Rb2LiNd(BO3)2 (Pbcm): calculated and measured properties

Volume. Calculations give 14.56 Å³/atom with r2SCAN. In the lab it is 14.55 Å³/atom (296 K, diffraction).